Relaxed structures from a DFT study of B on Zr's site in ZrO2 (P21/c)

They can include metastable forms and reference structures, such as a clean host or a free molecule. Learned potentials proposed many of the starting structures, and made any amorphous part.

A periodic cell (BO48Zr23, net moment 1 μB), relaxed in HSE06 with forces of up to 0.28 eV/Å left:
72
Lattice="6.0144 -5.2253 -5.2696 6.0144 5.2253 -5.2696 3.4302 0 10.5104" pbc="T T T"
O 8.524 0.863 -7.101
Zr 10.293 -0.13 -6.858
Zr 7.32 -2.812 -6.408
Zr 7.365 2.366 -6.382
O 9.08 -1.693 -6.079
O 10.929 1.289 -5.339
O 6.258 -1.264 -5.157
O 11.435 -1.232 -5.226
O 6.414 3.892 -4.923
O 8.247 -3.619 -4.588
O 8.137 1.665 -4.509
Zr 9.894 -2.311 -4.218
Zr 9.836 2.805 -4.198
Zr 12.092 0.27 -3.753
Zr 6.905 0.21 -3.749
B 6.993 4.078 -3.666
O 8.62 -0.943 -3.431
O 5.354 1.369 -2.75
O 10.511 1.373 -2.764
O 5.154 -3.759 -2.615
O 6.045 3.874 -2.629
O 5.85 -1.286 -2.526
O 10.998 -1.303 -2.548
O 7.773 -4.133 -1.855
O 7.721 0.936 -1.883
O 12.828 0.959 -1.875
O 2.543 0.919 -1.82
Zr 4.236 -0.228 -1.538
Zr 9.41 -0.205 -1.547
Zr 14.535 -0.103 -1.537
Zr 6.49 -2.832 -1.164
Zr 6.538 2.361 -1.074
O 3.054 -1.738 -0.797
O 8.194 -1.618 -0.77
O 8.185 3.568 -0.754
O 4.937 1.286 -0.13
O 10.061 1.285 -0.141
O 10.57 -1.258 0.09
O 5.352 -1.248 0.124
O 7.272 -3.498 0.757
O 7.269 1.711 0.781
O 12.389 1.716 0.759
Zr 8.957 -2.363 1.056
Zr 8.963 2.875 1.127
Zr 6.029 0.226 1.524
Zr 11.211 0.231 1.495
O 12.97 -0.895 1.829
O 7.772 4.367 1.845
O 2.306 -1.073 1.851
O 7.724 -0.914 1.856
O 9.67 -3.875 2.437
O 4.504 1.397 2.476
O 9.661 1.355 2.479
O 4.791 -1.282 2.708
O 10.08 -1.33 2.71
O 10.082 3.912 2.82
O 6.832 0.939 3.396
Zr 8.508 -0.23 3.722
Zr 3.251 -0.111 3.708
Zr 5.633 2.405 4.121
Zr 5.585 -2.772 4.165
O 7.269 -1.647 4.473
O 7.423 3.535 4.476
O 9.121 -3.807 4.977
O 4.079 1.291 5.096
O 9.204 1.276 5.118
O 4.51 -1.269 5.43
O 6.382 1.716 6.023
Zr 8.049 2.797 6.337
Zr 8.151 -2.463 6.357
Zr 5.213 0.199 6.784
O 6.916 -0.901 7.105

A periodic cell (BO48Zr23, charge +2, net moment 1 μB), relaxed in DD-RSH-CAM with forces of up to 0.32 eV/Å left:
72
Lattice="6.0144 -5.2253 -5.2696 6.0144 5.2253 -5.2696 3.4302 0 10.5104" pbc="T T T"
O 8.524 0.846 -7.105
Zr 10.263 -0.124 -6.855
Zr 7.363 2.373 -6.389
O 8.971 -1.85 -5.904
O 10.895 1.32 -5.307
O 6.245 -1.268 -5.17
O 11.378 -1.216 -5.237
O 6.438 3.843 -4.891
O 8.13 1.667 -4.52
Zr 9.95 -2.303 -4.165
Zr 9.791 2.777 -4.188
Zr 6.913 0.202 -3.76
Zr 12.107 0.269 -3.78
B 7 4.05 -3.649
O 7.938 -3.44 -3.452
O 8.663 -0.889 -3.419
O 5.361 1.368 -2.763
O 10.551 1.366 -2.752
O 5.2 -3.785 -2.554
O 11.013 -1.304 -2.556
O 6.054 3.879 -2.624
O 5.808 -1.269 -2.547
O 7.926 -3.873 -2.243
O 12.917 1.041 -1.995
O 7.731 0.969 -1.904
O 2.5 0.921 -1.836
Zr 4.177 -0.195 -1.568
Zr 9.396 -0.193 -1.56
Zr 14.547 -0.105 -1.573
Zr 6.332 -2.708 -1.103
Zr 6.533 2.355 -1.098
O 3.052 -1.729 -0.779
O 8.133 -1.611 -0.797
O 8.16 3.637 -0.753
O 4.941 1.288 -0.135
O 10.111 1.284 -0.147
O 5.352 -1.27 0.109
O 10.526 -1.281 0.075
O 7.344 -3.659 0.496
O 12.479 1.621 0.706
O 7.293 1.696 0.735
Zr 8.923 -2.379 0.984
Zr 8.956 2.873 1.122
Zr 6.074 0.241 1.492
Zr 11.211 0.221 1.481
O 2.302 -1.032 1.879
O 7.685 -0.992 1.861
O 12.937 -0.975 1.932
O 7.747 4.321 1.863
O 9.666 -3.868 2.357
O 4.547 1.373 2.448
O 9.691 1.359 2.449
O 4.799 -1.298 2.726
O 10.049 -1.318 2.679
O 10.064 3.917 2.811
O 6.864 0.96 3.343
Zr 3.409 -0.229 3.738
Zr 8.492 -0.226 3.719
Zr 10.685 -2.757 3.983
Zr 5.664 2.413 4.108
Zr 5.642 -2.826 4.167
O 7.278 -1.637 4.52
O 7.413 3.595 4.515
O 9.234 -3.818 4.963
O 4.099 1.264 5.02
O 9.214 1.271 5.093
O 4.496 -1.268 5.389
O 6.398 1.692 5.979
Zr 8.176 -2.463 6.343
Zr 8.057 2.789 6.338
Zr 5.223 0.204 6.76
O 6.886 -0.939 7.114

A periodic cell (BO48Zr23, charge +1), relaxed in DD-RSH-CAM with forces of up to 0.43 eV/Å left:
72
Lattice="6.0144 -5.2253 -5.2696 6.0144 5.2253 -5.2696 3.4302 0 10.5104" pbc="T T T"
O 8.533 0.854 -7.105
Zr 10.265 -0.144 -6.825
Zr 7.364 2.372 -6.385
O 8.965 -1.836 -5.908
O 10.925 1.315 -5.337
O 6.231 -1.262 -5.159
O 11.365 -1.222 -5.234
O 6.424 3.847 -4.885
O 8.141 1.662 -4.54
Zr 9.816 2.787 -4.207
Zr 9.819 -2.351 -4.089
Zr 6.911 0.227 -3.751
Zr 12.084 0.251 -3.803
O 8.116 -3.52 -3.646
B 6.988 4.054 -3.643
O 8.65 -0.82 -3.402
O 5.347 1.377 -2.754
O 10.553 1.379 -2.776
O 5.191 -3.786 -2.578
O 6.03 3.883 -2.614
O 5.827 -1.273 -2.543
O 10.971 -1.315 -2.54
O 7.989 -3.865 -2.263
O 12.897 1.047 -2.008
O 7.719 1.003 -1.899
O 2.504 0.914 -1.827
Zr 9.388 -0.167 -1.551
Zr 14.524 -0.099 -1.577
Zr 4.199 -0.21 -1.548
Zr 6.425 -2.762 -1.181
Zr 6.508 2.377 -1.063
O 3.044 -1.718 -0.777
O 8.144 -1.57 -0.767
O 8.147 3.662 -0.735
O 10.106 1.299 -0.16
O 4.944 1.266 -0.119
O 5.369 -1.283 0.103
O 10.533 -1.266 0.102
O 7.367 -3.681 0.48
O 12.464 1.626 0.7
O 7.31 1.685 0.733
Zr 8.936 -2.384 0.991
Zr 8.963 2.885 1.116
Zr 6.078 0.233 1.492
Zr 11.22 0.225 1.49
O 2.29 -1.09 1.886
O 7.688 -1.009 1.877
O 12.934 -0.977 1.936
O 7.723 4.311 1.871
O 9.668 -3.881 2.363
O 9.7 1.356 2.446
O 4.607 1.368 2.479
O 4.768 -1.28 2.718
O 10.057 -1.34 2.702
O 10.048 3.914 2.818
O 6.9 0.97 3.347
Zr 3.33 -0.165 3.689
Zr 8.502 -0.235 3.724
Zr 10.69 -2.78 4.02
Zr 5.661 2.403 4.105
Zr 5.624 -2.797 4.156
O 7.263 -1.627 4.518
O 7.401 3.603 4.521
O 9.178 -3.81 4.948
O 4.102 1.276 5.026
O 9.217 1.277 5.096
O 4.498 -1.268 5.41
O 6.405 1.679 5.98
Zr 8.17 -2.464 6.349
Zr 8.05 2.794 6.338
Zr 5.224 0.194 6.763
O 6.89 -0.945 7.125

A periodic cell (BO48Zr23, net moment 1 μB), relaxed in DD-RSH-CAM with forces of up to 0.34 eV/Å left:
72
Lattice="6.0144 -5.2253 -5.2696 6.0144 5.2253 -5.2696 3.4302 0 10.5104" pbc="T T T"
O 8.542 0.889 -7.136
Zr 10.289 -0.123 -6.864
Zr 7.369 2.365 -6.382
O 9.061 -1.65 -6.056
O 10.939 1.301 -5.344
O 11.421 -1.224 -5.22
O 6.241 -1.272 -5.144
O 6.42 3.842 -4.883
O 8.271 -3.625 -4.619
O 8.155 1.632 -4.538
Zr 9.895 -2.295 -4.223
Zr 9.828 2.804 -4.197
Zr 6.909 0.204 -3.754
Zr 12.087 0.281 -3.759
B 6.987 4.038 -3.642
O 8.608 -0.961 -3.405
O 5.372 1.36 -2.769
O 10.518 1.376 -2.768
O 5.168 -3.758 -2.623
O 6.034 3.866 -2.616
O 5.843 -1.284 -2.52
O 10.988 -1.293 -2.541
O 2.566 0.947 -1.851
O 7.734 0.951 -1.899
O 12.831 0.98 -1.9
O 7.765 -4.144 -1.825
Zr 14.515 -0.092 -1.553
Zr 4.234 -0.23 -1.542
Zr 9.404 -0.208 -1.545
Zr 6.489 -2.827 -1.161
Zr 6.551 2.356 -1.072
O 3.042 -1.718 -0.776
O 8.185 -1.609 -0.753
O 8.183 3.574 -0.729
O 4.956 1.296 -0.144
O 10.079 1.281 -0.149
O 10.56 -1.263 0.096
O 5.334 -1.238 0.128
O 12.413 1.688 0.726
O 7.267 -3.484 0.763
O 7.279 1.701 0.769
Zr 8.948 -2.355 1.061
Zr 8.957 2.878 1.136
Zr 6.03 0.231 1.52
Zr 11.218 0.236 1.489
O 2.288 -1.117 1.884
O 7.717 -0.917 1.87
O 12.964 -0.918 1.851
O 7.762 4.368 1.852
O 9.689 -3.872 2.421
O 4.521 1.404 2.467
O 9.681 1.364 2.465
O 4.778 -1.277 2.713
O 10.065 -1.323 2.719
O 10.06 3.92 2.841
O 6.843 0.956 3.376
Zr 8.498 -0.231 3.724
Zr 3.242 -0.115 3.718
Zr 10.753 -2.809 4.092
Zr 5.633 2.402 4.114
Zr 5.583 -2.773 4.165
O 7.256 -1.628 4.492
O 7.421 3.555 4.492
O 9.13 -3.804 4.96
O 4.092 1.281 5.081
O 9.216 1.269 5.1
O 4.504 -1.28 5.448
O 6.396 1.689 5.991
Zr 8.042 2.789 6.336
Zr 8.147 -2.466 6.355
Zr 5.219 0.201 6.78
O 6.903 -0.925 7.126
